formula  space group  system  experiment  method  remark  result
Al2As5Ga2In  I-4m2, no. 119  +2% biaxial strain in the (001) plane  -  SevenNet-l3i5 (machine-learned potential)  -  ΔE vs. the undeformed cell 5.198 meV atom⁻¹; average in-plane stress (tensile positive) 1.659 GPa
ordered Cd0.25Zn0.75Se  P3m1, no. 156  -  -  PBEsol  -  Hill shear modulus 23.53 GPa; Young's modulus (Voigt–Reuss–Hill average) 62.51 GPa; c11 91.74 GPa; c12 46.27 GPa; c13 38.54 GPa
GaVO4 (gallium vanadate)  Cmmm, no. 65  -  -  PBEsol  without LO-TO splitting  top zone-centre optical mode 794 cm^-1
N2TaZr  P-6m2, no. 187  on the lattice of ZrMoN2  -  WC  -  density of electronic states g(E) within roughly 0.2 eV on either side of the Fermi level 0.432 states/eV per atom; mean Fermi velocity ⟨vF⟩ 6.359 10⁵ m/s
GeNiPd  P-62m, no. 189  -  -  SevenNet-l3i5 (machine-learned potential)  without LO-TO splitting  top zone-centre optical mode 251 cm^-1
litharge-type tin monoxide  -  +1% biaxial strain in the (001) plane  unstrained SnO (P4/nmm): volume = 17.46 Å³/atom (diffraction)  LDA  -  mean atomic volume 17 Å³/atom
As2Br3Ca6Cl3  P4mm, no. 99  -  -  PBEsol  -  configurational energy (Pmmm ordering taken as zero) -2.555 meV atom⁻¹
ordered Sn0.5Si0.5Se2  C2, no. 5  -  -  PBE  -  conduction-band effective mass 0.48 m_0
CoCuTi2  P4/mmm, no. 123  -  -  SevenNet-0 (machine-learned potential)  -  formation energy per atom -0.3 eV atom⁻¹
B2PN  P-4m2  at 2 GPa  -  PBEsol  -  calculated VBM–CBM gap 0.3 eV
AsCuF4  R-3m, no. 166  -  -  PBE  doubtful  harmonic mean of the directional hole effective masses 5.371 m_0
HfS6Zr2  Immm, no. 71  -  -  PBE  -  crystallographic density Dx 5.023 g/cc; avg. NN distance rNN 2.694 Å; lattice parameter a 4.424 Å; length of lattice vector b 6.247 Å; lattice parameter c 13.24 Å; mean distance between the sulfur site and the 4 closest atoms 2.705 Å
MoSe2 (molybdenum diselenide)  -  2D form, +1% biaxial strain in its plane  -  r2SCAN  without LO-TO splitting  top zone-centre optical mode 350 cm^-1
BaLi2Si4  Ima2, no. 46  -  -  HSE03  -  calculated direct band gap 1.325 eV
B1 indium nitride  -  on the lattice of ZrN  -  r2SCAN  -  avg. NN distance rNN 2.294 Å; mean distance between the indium site and the 6 closest atoms 2.294 Å
YNbO4 (yttrium niobate)  P2/c, no. 13  -  YNbO4 (C2/c): volume = 12.36 Å³/atom (diffraction)  PBEsol  -  mean atomic volume 12 Å³/atom